Computed values

LDA run on YGe2SbTe5 in P3m1 finished: calculated energy gap = 0.51 eV
LDA run on CSi2 in Cm finished: calculated energy gap = 0.00 eV
HSE06@PBE run on In2GaAlP4 in P-4m2 finished: calculated energy gap = 2.05 eV; vs lab value: Al0.25Ga0.25In0.5P (alloy, F-43m): band gap = 2.25 eV (disordered alloy, at direct-indirect crossover composition)
PBEsol run on Au2P3 in C2/m, -1.6% [010] uniaxial strain finished: calculated energy gap = 0.00 eV
revPBE+D3 run on AgGaTe2 in R-3m finished: calculated energy gap = 0.00 eV; vs lab value: AgGaTe2 (chalcopyrite, I-42d): band gap = 1.31 eV (300 K, direct)
HSE06@PBE run on Hf2GeSiO8 in Cmmm finished: calculated energy gap = 3.46 eV
PBE run on ordered Zr0.25Ti0.75O2 in P1, -1% (001) biaxial strain finished: calculated energy gap = 2.32 eV
PBE run on Ga4SnO8 in C2/m, +4.5% biaxial strain in the (100) plane, other dimensions held finished: calculated energy gap = 1.08 eV
GFN1-xTB (tight binding) run on ordered Ge0.375Si0.625 in P3m1, +1.12% shear deformation between [1-100] and [0001] finished: calculated energy gap = 0.40 eV
HSE06@PBE run on BaPbSn2O6 in Amm2, +0.8% (001) biaxial strain finished: calculated energy gap = 2.13 eV
PBE run on In3AlAs2Bi2 in Cm finished: calculated energy gap = 0.00 eV
HSE06 run on ordered Hf0.5Ti0.5S2 in Pc finished: calculated energy gap = 1.34 eV
PBEsol run on NaBiS2 in R-3m, +3% [11-20] uniaxial strain finished: calculated energy gap = 1.19 eV; vs lab value: NaBiS2 (alloy, Fm-3m): band gap = 1.4 eV (nanostructure, optical absorption)
GW (G₀W₀@PBE) run on In2GaAlS6 in Cm finished: calculated energy gap = 1.92 eV
HSE06 run on ordered Hf0.5Ti0.5O2 in I-4m2, at 12 GPa finished: calculated energy gap = 3.73 eV; vs lab value: Hf0.5Ti0.5O2 (orthorhombic, Pbcn): optical gap = 3.42 eV (film, as deposited, indirect allowed transition, XPS Hf:Ti 0.48:0.52, optical absorption)
HSE06@PBE run on CdHfCl6 in R-3m finished: calculated energy gap = 5.42 eV
HSE06@PBE run on Al3AsSb2 in P-4m2, +2.25% uniaxial strain along [001], other dimensions held finished: calculated energy gap = 1.31 eV
PBEsol run on HfCoVSi2 in I-4m2, on the lattice of HfCoNiSi2 finished: calculated energy gap = 0.00 eV
PBEsol run on Cu3Ti4O12 in Im-3, lattice parameters set to Cu3Sn4O12 values finished: calculated energy gap = 0.00 eV
PBEsol run on GeSi2N4 in P2_1/m finished: calculated energy gap = 3.65 eV
PBEsol run on FeNi3B2 in Fmm2 (remark: not the ground state) finished: calculated energy gap = 0.00 eV
PBEsol run on ordered TiSe0.5S0.5 in Imm2 finished: calculated energy gap = 0.00 eV
PBEsol run on MgLa6Si in P4/mmm finished: calculated energy gap = 0.00 eV
PBE run on CaLa2HfZn4 in R-3m, ε = +2% along [0001], all other strain components zero finished: calculated energy gap = 0.00 eV
r2SCAN+rVV10 run on Sr2GeReO6 in P-3m1 (remark: not the ground state) finished: calculated energy gap = 0.80 eV
HSE06@PBE run on Li2TaNbO6 in C2, +1% (100) biaxial strain finished: calculated energy gap = 5.78 eV
PBEsol+D3 run on ordered Cd0.5Zn0.5Te in P3m1 finished: calculated energy gap = 0.84 eV
HSE06 run on SnGeSbGaTe5 in P3m1 finished: calculated energy gap = 0.00 eV
r2SCAN run on In3Au2AlSb6 in C222 finished: calculated energy gap = 0.00 eV
GW (G₀W₀@PBE) run on ordered Sn0.5Ge0.5Te in Cm finished: calculated energy gap = 0.61 eV
PBEsol run on Nb3Co2NiSi3 in P3m1, lattice parameters set to V3Co2NiSi3 values finished: calculated energy gap = 0.00 eV
GLLB-SC run on Li2GaAlO4 in C2/m finished: calculated energy gap = 7.36 eV